First-principles data

orthorhombic PdSe2, geometry: r2SCAN-rVV10 by HISS => theoretical E_gap 0.9 eV; vs experiment: band gap 0.5 eV (layered pentagonal, optical transmission and reflection)
MnAl2O4 spinel in Fd-3m by HSEsol => theoretical E_gap 4.6 eV
La2ZrS5 in Pnma by r2SCAN0 => theoretical E_gap 2.8 eV
rhombohedral AlLaO3 in R-3c by r2SCAN0 => theoretical E_gap 6.4 eV; vs experiment: band gap 5.6 eV (perovskite)